Calculated properties

- Rb₂LaBiSe₄ [P2/m]: r2SCAN mean separation ⟨d⟩ between rubidium and its 6 closest neighbors 3.467 Å
- MoTa₃ [Immm], at 8 GPa: PET-OMAD-S (machine-learned potential) mean atomic volume 16.4 A^3/atom
- RbAgTiF₆ [P312], at the lattice parameters of KAgTiF₆: r2SCAN lowest zone-center optical phonon frequency (negative if imaginary) -55.07 cm-1, direction-averaged optical dielectric constant 2.294, static refractive index n(0) averaged over directions 1.515, birefringence Δn (n_e − n_o) -0.100
- ZnSnF₆ [R-3]: r2SCAN c 13.94 Å, ρ 4.659 g cm⁻³, mean nearest-neighbour (NN) spacing 1.980 Å; vs measured: a = 5.216, c = 13.801 Å (powder)
- Al3P2As [Imm2], +1% biaxial strain in the (100) plane: HSE06 calculated direct band gap 2.217 eV
- BaAgZnAl₂ [Imm2]: PET-MAD-S 1.6 (machine-learned potential) lowest zone-center optical phonon frequency (negative if imaginary) 67.45 cm-1
- Sc6YGaO12 [R-3]: PBEsol ε(0) 15.9
- Y₃ScC₂S₂ [P3m1]: PBEsol lowest zone-center optical phonon frequency (negative if imaginary) 73.70 cm-1
- PbGeSi₄ [P3m1]: r2SCAN ρ 4.643 g cm⁻³, mean nearest-neighbour (NN) spacing 2.421 Å, lattice constant a 4.026 Å, c 19.99 Å, average nearest-neighbor distance at the 4-coordinate Pb site 2.608 Å
- In₂S₃ [R-3c], (10-10) plane strained biaxially by +1%, remaining dimensions unchanged: HSE06 calculated E_g 1.28 eV; vs measured: unstrained In2S3 (β, I41/amd): band gap = 2.0 eV (direct)
- ZrTi5O3 [P31m]: r2SCAN lowest zone-center optical phonon frequency (negative if imaginary) 156.3 cm-1
- Ga₄Ge₂TeSe [I-4]: MS-PBEl alloy formation enthalpy from the I-42d parent compounds Ga₂GeTe and Ga₂GeSe 7.007 meV atom⁻¹
- NiO [R-3m], -2% uniaxial strain parallel to [1-100]: rigid-ion Morse (force field) mean atomic volume 9.1 A^3/atom; vs measured: unstrained NiO (Fm-3m): volume = 9.12 Å³/atom (diffraction)
- CaAlF₆ [Fm-3m], uniaxial [111] strain of +1.5%, laterally clamped: LDA calculated E_g 0.00 eV
- Mg₂TiGeO₆ [R3]: AM05 calculated E_g 3.20 eV
- MoP2 [Cmc21], +6.75% shear strain between [001] and [010]: HSE06 calculated E_g 0.00 eV; vs measured: unstrained MoP2 (orthorhombic Cmc21): band gap = 0 eV (metallic, no gap)
- chalcopyrite ZnSnP₂ [I-42d], at 1 GPa: M06-HF calculated direct band gap 5.811 eV; vs measured: ZnSnP2 (I-42d) at ambient pressure: band gap = 1.66 eV
- rocksalt AlAs [Fm-3m]: rev-vdW-DF2 electronic DOS in a window of about ±0.4 eV centered on the Fermi energy 0.391 states/eV per atom
- LuWN₃ [P2₁/m]: PBEsol E_form -1.05 eV atom⁻¹
- Sr₂CuPdCl₈ [Fmmm]: r2SCAN (remark: not the ground state) E_form -1.75 eV atom⁻¹
- stannite Cu₂CdSiTe₄ [I-42m], (001) plane strained biaxially by +0.5%: B3LYP+SOC (remark: without LO-TO splitting) highest phonon wavenumber at q = 0 (without LO–TO splitting) 338 cm-1
- AsS₂ [P2₁]: r2SCAN+D3(BJ) mean atomic volume 22.8 A^3/atom
- LuSc₅N₆ [P-3m1]: optB88-vdW (remark: doubtful: it includes the strain energy of another functional's geometry) E_form -2.24 eV atom⁻¹
- BaCaSnBi [Pmmm]: HSE06 mean atomic volume 33.8 A^3/atom